Calculated properties

Q: What does PBE0 give for tetragonal LaScAl$_{2}$O$_{6}$ [P4/mmm]?
A: The theoretical band-gap energy is 4.12 eV.

Task: estimate the WC result for Mn2NiAuBi2 [R3m].
Answer: theoretical band-gap energy 0.00 eV

Measurements on Mo2S3Se (alloy, P63/mmc) find an optical gap of 1.79 eV (1 layer, photoluminescence).
Q: What does PBE+D3(BJ) give for trigonal Mo$_{2}$S$_{3}$Se [P$\bar{3}$m1]?
A: The theoretical band-gap energy is 0.56 eV.

Task: estimate the DFT (PBE) result for orthorhombic Hf$_{4}$CN$_{3}$ [Cmmm].
Answer: theoretical band-gap energy 0.00 eV

Q: What does rSCAN give for cubic Tb$_{3}$Al [Pm$\bar{3}$m] (uniaxial strain ε = -1% along [111])?
A: The theoretical band-gap energy is 0.00 eV.

Q: What does revPBE give for triclinic Na$_{4}$SnO$_{4}$ [P$\bar{1}$]?
A: The theoretical band-gap energy is 2.27 eV.

Task: estimate the HSE06@PBE result for an ultrathin sheet of InSe (biaxial strain ε$_{∥}$ = +1.5%).
Answer: theoretical band-gap energy 1.73 eV

Task: estimate the PBE0@PBE result for an ultrathin sheet of SnGeHf$_{2}$O$_{6}$.
Answer: theoretical band-gap energy 5.10 eV